First-principles data

At the HSE06@PBE level, monoclinic ordered Ga0.75Al0.25Sb (space group Cm) ((001)-plane biaxial strain: +1.2%) shows a calculated band gap of 0.69 eV.

At the PBEsol0 level, Ga4Se3S (space group P3m1) shows a calculated band gap of 2.26 eV.

At the HSE06@PBE level, trigonal ordered MoSe1.5Te0.5 (space group P3m1) ([11-20] axis strained by +1%, remaining dimensions unchanged) shows a calculated band gap of 1.00 eV. When MoSe1.5Te0.5 (alloy, P63/mmc) is measured, the optical gap is 1.42 eV (1 layer, photoluminescence peak).

At the AM05 level, Y3In2Al2GaN8 (space group Cm) (-2.4% uniaxial strain along [100]) shows a calculated band gap of 1.30 eV.

At the MS2 level, trigonal MgHgAsBr (space group P3m1) shows a calculated band gap of 0.27 eV.

At the GLLB-SC level, a two-dimensional (2D) nanosheet of ZrSnS4 shows a calculated band gap of 1.20 eV.

According to HSE06@PBE, double perovskite Cs2NaYCl6 (at p = 1.5 GPa) has a calculated band gap of 6.66 eV.

At the GW (G0W0@PBEsol) level, α-MgCl2 shows a calculated band gap of 8.07 eV. In experiments on it, the band gap is 9.2 eV.